compound, space group, system, theory, remark, result, observed
lanthanum sulfide La2S3, P-3m1, -, PET-MAD-S 1.6 (machine-learned potential), -, mean atomic volume 27.0 Å³ per atom, La2S3 (Pnma): volume 25.78 Å³/atom (diffraction)
PbSn, R-3m, -2% uniaxial strain along [1-100], r²SCAN+SOC, -, DOS within ~0.2 eV of EF 0.138 states/eV per atom, -
lithium aluminum cobalt oxide Li2AlCoO4, P2/m, -, DFT (r2SCAN), -, me* 1.55 mₑ, -
calcium hafnium vanadium nitride Ca2HfVN4, P2/m, -, r²SCAN+rVV10, "doubtful: a missing or small moment may come from starting with too little spin, or none", calculated band-gap energy 0.00 eV, -
Y2In2S, R-3m, +2% biaxial strain in the (0001) plane, DFT-PBEsol, -, lowest optical-branch frequency at the BZ center (negative for an imaginary mode) 44.65 1/cm, -
CaLa2Cd3 intermetallic, P4/mmm, with the lattice vectors of CaLa2Zn3, hybrid DFT (HSE06), without LO-TO splitting, ω_max(Γ) 186 1/cm, -
Na3Li3TePo2, Imm2, "uniaxial [001] strain of +2.25%, laterally clamped", DFT (r2SCAN), -, strain-induced change in total energy 1.669 meV atom⁻¹; uniaxial stress σ (positive in tension) 0.803 GPa, -
TaVCu6Zn4, I4/mmm, at 5 GPa, SOGGA, -, mean atomic volume 12.2 Å³ per atom, -
W3Cr5 intermetallic, P4/mmm, -, r²SCAN-L, -, DOS within ~0.2 eV of EF 0.612 states/eV per atom, -
silver aluminum oxide AgAlO2, P63/mmc, -, hybrid DFT (HSE06), -, calculated Eg (direct) 4.145 eV, -
ordered K0.5Na0.5CuTe0.5Se0.5, C2/m, -, r²SCAN+D3(BJ), -, me* 0.13 mₑ, -
ordered In0.75Ga0.25P0.5Sb0.5, R3m, (0001) in-plane biaxial strain of +2.4%, DFT-PBEsol, without LO-TO splitting, ω_max(Γ) 329 1/cm, -